## Se4 Sn3 [P21/c]
MS0 results
remark: doubtful: it includes the strain energy of another functional's geometry
ΔE_f: -0.2 eV/atom

## CHBr3 [P63], at 8 GPa
HSE06+BSE results
lowest direct exciton binding energy: 0.704 eV
excitation energy of the lowest-lying bright excitonic state: 4.112 eV
n at 589 nm including e–h interaction: 2.296

## Bi1 I1 Se1 [P21/m]
LDA results
median energy of optical excitations: 3.275 eV

## PbBi2S4 [R-3m], -1% biaxial strain in the (0001) plane
evGW@r2SCAN results
computed E_gap: 1.3 eV

## Cu1 Na2 S4 Sb1 [Amm2], (001)-plane biaxial strain: +3%
vdW-DF2 results
computed E_gap: 0.0 eV

## Cd1 Cl6 Cs1 Y1 [P312]
PBEsol results
average volume per atom: 34 Å³ per atom

## CuHg2GaSe3S [Cm], Cm order with 50% unlike pairs
r2SCAN results
mass per unit volume: 6.796 g/cm3
avg. NN distance r_NN: 2.425 Å
unit-cell parameter a: 11.43 Å
b: 8.254 Å
c-axis lattice parameter: 8.327 Å
β angle of the conventional unit cell: 90.41 °

## Cu1 P2 Se6 Y1 [P-31c]
r2SCAN+D3(BJ) results
average volume per atom: 24 Å³ per atom

## Cd1 Ge1 O3 [R3c], cell parameters taken from ZnGeO3
PBEsol results
E_onset (α = 10 μm⁻¹): 4.162 eV
reflectivity at 589 nm: 14.30 %
n(589 nm): 2.216
extinction coefficient at 589 nm: 0.002
n(193 nm): 2.295
extinction coefficient at 193 nm: 0.802

## CaZnGa3 [I-4m2]
r2SCAN results
bulk modulus: 65 GPa

## H5 K2 Sc1 [P4/mmm], cell parameters taken from K2AlH5
DSH results
computed direct band gap: 5.111 eV

## Mn1 Sb4 Se8 [R-3m]
vdW-DF-cx results
remark: doubtful: it includes the strain energy of another functional's geometry
ΔE_f: -0.2 eV/atom

## Ag1 Al1 F6 [R-3]
PBEsol results
remark: doubtful: a missing or small moment may come from starting with too little spin, or none
ΔE_f: -2.2 eV/atom

## HfZrGe2O8 [C2/m]
r2SCAN results
⟨d⟩ from the Zr site to its 6 NNs: 2.082 Å

## Ir3Ni2Cu [P4mm]
PET-OMat-S (machine-learned potential) results
ΔE_f: 0.1 eV/atom

## C2HgN2S2 [C2/m]
rev-vdW-DF2 results
average volume per atom: 20 Å³ per atom
experiment: volume = 20.12 Å³/atom (diffraction)

## N8 Nb5 Ta3 [P-6m2], P-6m2 ordering, 19% unlike pairs
LDA results
DOS near E_F (about ±0.4 eV): 0.137 states/eV per atom

## Al4 In1 Mn5 [P4/mmm]
MACE-MPA-0 (machine-learned potential) results
G_Hill: 63.97 GPa
isotropic Young's modulus in the Voigt–Reuss–Hill (VRH) scheme: 163.8 GPa
single-crystal elastic constant C11: 203.4 GPa
single-crystal elastic constant C12: 72.16 GPa
single-crystal elastic constant C13: 104.4 GPa
single-crystal elastic constant C33: 150.2 GPa

## Ag6HgGa [P4/mmm]
PET-MAD-S 1.6 (machine-learned potential) results
G_Hill: 21.65 GPa
isotropic Young's modulus in the Voigt–Reuss–Hill (VRH) scheme: 59.62 GPa
single-crystal elastic constant C11: 96.58 GPa
single-crystal elastic constant C12: 72.58 GPa
single-crystal elastic constant C13: 73.04 GPa
single-crystal elastic constant C33: 97.66 GPa

## Co3 Hf2 Zr1 [P4/mmm]
vdW-DF-cx results
remark: doubtful
net magnetization: 0.2 μB/atom

## antiperovskite Sr3SnO [Pm-3m], under +1.5% shear between [110] and [001]
HSE06 results
computed direct band gap: 0.216 eV
strain energy: 0.814 meV/atom
σ_shear: 0.642 GPa

## As1 Na6 P1 S8 [Pm]
r2SCAN+rVV10 results
remark: doubtful
directional harmonic mean hole mass ⟨1/m_h*⟩⁻¹: 4.583 m_0

## Al2 As1 S6 Sb1 Se2 [P1]
PET-MAD-S 1.6 (machine-learned potential) results
remark: without LO-TO splitting
highest-frequency Γ mode without LO–TO splitting: 462 cm^-1

## Mg1 Mn1 N1 Zn2 [P4/mmm]
LDA results
remark: not the ground state
DOS near E_F (about ±0.2 eV): 0.612 states/eV per atom
degree of spin polarisation around E_F: -34.48 %
largest local magnetic moment (spin contribution): 2.307 Bohr magnetons

## Co2 Ni4 Pd1 Ru1 [Pmmm]
OFR2 results
net magnetization: 0.9 μB/atom

## 6H-ZnS, (10-10)-plane biaxial strain: +1%
PBEsol results
strain energy: 1.358 meV/atom
average of the two in-plane principal stresses (tension taken as positive): 1.371 GPa

## Mg2 Ni9 Sc1 [R-3m], (0001)-plane biaxial strain: +1%
r2SCAN results
perpendicular strain ε_⊥ along the (0001) normal: -0.632 %

## Al3 Pt1 Ti2 [P63/mmc]
r2SCAN results
ΔE_f: -0.8 eV/atom

## Al3 Co1 Ni3 Pt1 [P4mm]
HSE06 results
average volume per atom: 12 Å³ per atom

## Ge2 Pt1 Ti6 [P-62m]
HISS+SOC results
computed E_gap: 0.0 eV

## TiPt2Al5 [I4/mmm]
WC results
DOS near E_F (about ±0.2 eV): 0.308 states/eV per atom

## Cd5 Hg3 S8 [P3m1], (11-20)-plane biaxial strain: -1.6%
PBEsol results
strain energy: 3.287 meV/atom
average of the two in-plane principal stresses (tension taken as positive): -1.195 GPa